SrPt4Ge12 (Im-3): theory against experiment

Electron-phonon coupling. In the lab it is 0.71 (polycrystal, by McMillan's formula, McMillan formula from Tc and calorimetric Debye temperature) and 0.7 (polycrystal, by McMillan's formula, McMillan formula from Tc and calorimetric Debye temperature). Calculations give 1.04 with r²SCAN and 0.83 with PBEsol + SOC.

Lattice constant a. In the lab it is 8.651 Å (295 K, powder X-ray diffraction) and 8.66 Å (filled skutterudite). Calculations give 8.682 Å with r²SCAN.

Band gap. Experiment gives 0 eV (filled skutterudite, a metal, no gap). Calculations give 0.00 eV with r²SCAN.